Computed values

[r²SCAN] TbV4Fe8 (I4/mmm), (100) surface plane, half a plane of V termination above Fe and, on the other side, half a plane of V termination above TbV2Fe2: avg. surface energy γs = 2.38 J/m2, average of the principal surface stresses (mean of both faces, tension positive) = 0.1 N/m
[DD-RSH-CAM] K4Na2Si6O15 (C2/c), O vacancy (V_{O}), at (0.14, 0.11, 0.62), Wyckoff 8f (remark: further charges may be stable): trap level Et − Ev (2+/0) = 5.38 eV, trap depth Ec − Et (2+/0) = 3.65 eV
[r²SCAN] Lu0.5Sc1.5Si2O7 (C2/m), random alloy: mixing enthalpy = 3.0 meV/atom, interaction parameter of mixing Ω_mix = 0.087 eV per shared site, crystal density = 4.15 g cm⁻³, relative volume of mixing ΔV_mix/V_Vegard = -0.1 %
[HSE] InNbO4 (P2/c), F on O's site, site 4g at 0.24 0.12 0.6 (remark: further charges may be stable): zero-phonon line for hole capture in charge state 0 = 4.06 eV, Franck-Condon shift dFC for capture of a hole by a center of charge 0 = 1.01 eV, average vibrational quantum for hole capture by a center of charge 0 = 78 meV, lower bound on the Huang–Rhys factor S for hole capture in charge state 0 = 13.0, classical nonradiative hole-trapping barrier (defect charge 0 before capture) = 2.31 eV, emission peak energy for radiative hole capture in charge state 0 = 3.05 eV
[r²SCAN+rVV10] C4H14Br4N2Pb (P-1), (112) surface plane, 2 Br termination above H7Br, from the bulk band edges: electron affinity (EA) = 3.06 eV
[r²SCAN] mcbirneyite (Cu3V2O8): average volume per atom = 11.9 Å^3/atom; vs measured: volume = 11.98 Å³/atom (diffraction)
[HSE] kesterite Ag2ZnSnS4, Ag vacancy (V_{Ag}), Wyckoff 2c, x = 0, y = 0.5, z = 0.25: trap level Et − Ev (1+/0) = 0.07 eV, donor ionization energy (1+/0) = 1.56 eV, acceptor ionization energy (0/1−) = 0.08 eV, trap depth Ec − Et (0/1−) = 1.55 eV
[r²SCAN] MnSi2 (P4/mmm), (100) surface, ending in half a plane of Si over Mn: vacuum work function = 4.17 eV